SrCaAu2Zn2 (P-3m1), (11-20) surface, 9.0 Å film / GGA-PBEsol / calculated band gap 0.0 eV
Ti2GaC (R3m), (11-20)-oriented surface, 6.1 Å thick film / GGA-PBEsol / work function 3.1 eV
dreyerite (bismuth orthovanadate) / HSE06+BSE / binding energy of the lowest direct exciton 0.486 eV / energy of the lowest bright exciton 3.375 eV / refractive index at 589 nm with excitons 2.446 [experiment: BiVO4 (phase not stated): refractive index 2.45 (at 670 nm, mean index)]
La2Al2PbGe3 (P3m1) / LDA / calculated band gap 0.0 eV
Sr2HfS4 (Pbam) / PET-MAD-S 1.6 (machine-learned potential) (remark: without LO-TO splitting) / top optical phonon 348 cm⁻¹
Pd2CuSn (Pmmm) / SCAN+rVV10 / density of states within about 0.4 eV of the Fermi level 0.444 states/eV per atom
La3RhAu (Cmcm), (100)-oriented surface, 8.2 Å thick film / r²SCAN / mean distance to the nearest neighbour 2.822 Å / distance between the film's outermost nuclei 6.160 Å / shortest distance between two atoms 2.710 Å
Ag2GeS2Te (Imm2), (010) surface, 17.8 Å film / HISS / calculated smallest direct gap 1.460 eV
KTiPSe5 (P-1), neutral K interstitial, 32-atom cell / r2SCAN+D3(BJ)-ATM / calculated gap between filled and empty levels 0.413 eV
Fe3Ni (R-3m), (0001) surface, 5.7 Å film / GGA-PBEsol / net moment 2.2 μB per atom
CdS (P42/mnm), (110) surface, 7.5 Å film / r²SCAN / surface energy 1.2 J/m²
MgHfSn2 (R-3m), (11-20)-oriented surface, 8.3 Å thick film / r2SCAN+SOC / work function 3.9 eV
ordered ScSe0.75S0.25 (Cmmm) / r²SCAN / lattice constant a 7.664 Å / lattice constant b 10.82 Å / lattice constant c 3.806 Å
TiAuAl2 (P4/mmm) / HSE / energy of formation -0.5 eV per atom
InAl4P3Sb2 (R3m), (11-20)-oriented surface, 8.2 Å thick film / sX-LDA / calculated band gap 1.3 eV
MgNi2Al (Fm-3m), (110) surface, 6.2 Å film / HSE / work function 4.4 eV
chalcostibite copper antimony disulphide (Pnma) / TASK / calculated widest gap near the Fermi level 1.283 eV / calculated gap between filled and empty levels 1.283 eV [experiment: band gap 1.5 eV (direct, p-type)]
VWMoGe6 (Fmm2), (100)-oriented surface, 9.3 Å thick film / MS0 / work function 4.3 eV
YRuCu (C2/m), Ca-for-Y substitution, on 1 of 12 sublattice sites / PET-OMat-S (machine-learned potential) / substitution energy 0.7 eV
stishovite (silicon(IV) oxide) (P42/mnm), Cr-for-Si substitution, on 1 of 16 sublattice sites / r²SCAN / substitution energy 2.7 eV
manganese(II) antimonate (P-31m) / HSE / calculated widest gap near the Fermi level 2.681 eV / calculated gap between filled and empty levels 2.681 eV / largest spin moment on one atom 4.552 μB [experiment: MnSb2O6 (P321): band gap 1.78 eV (nanostructure, photoacoustic spectroscopy), ordered moment 4.12 μB (for Mn, 6 K, neutron powder diffraction)]
2H-tungsten(IV) sulfide, nanosheet, 2 layers thick / HSE06@PBE / ionization potential 5.5 eV [experiment: WS2 (R3m): ionisation energy 5.74 eV (film, 1 layer)]
V3W2Al (P4/mmm) / vdW-DF3-opt1 / density of states within about 0.4 eV of the Fermi level 0.860 states/eV per atom
Hf4Ni4BiSb3 (Fmm2) / N12 (remark: doubtful: the average over energy may be far from the value at the Fermi level itself, and can even change the other way) / density of states within about 0.4 eV of the Fermi level 0.613 states/eV per atom
Na4AlGa3P4H4 (Cm) / PBEsol+D3 (remark: doubtful: it includes the strain energy of another functional's geometry) / energy of mixing from NaAlPH and NaGaPH in the P63mc structure 0.856 meV/atom
hexagonal Gd2O2S (P-3m1), (11-20) surface, 3.8 Å film / r²SCAN / ionization potential 5.0 eV
Au3Ag5 (I-4m2), (100)-oriented surface, 4.1 Å thick film / GGA-PBEsol / work function 4.8 eV
Pb3TiSn2O9 (P3m1), In-for-Pb substitution (site 3 of 3), on 1 of 6 sublattice sites / GGA-PBEsol / calculated gap between filled and empty levels 0.000 eV
Sr4AuN2I (R-3m), Se substituting for I, 1 in 4 / r²SCAN / substitution energy 1.1 eV
LiCaBi (Pnma), (100) surface, 15.4 Å film / r2SCAN+D3(BJ)-ATM / ionization potential 3.5 eV
HfMoN (P4/nmm), (101) surface, 8.8 Å film / HSE / calculated band gap 0.0 eV
Sr2Pd6BSi (R-3m), La-for-Sr substitution, on 1 of 8 sublattice sites / PET-OMat-S (machine-learned potential) / substitution energy -0.7 eV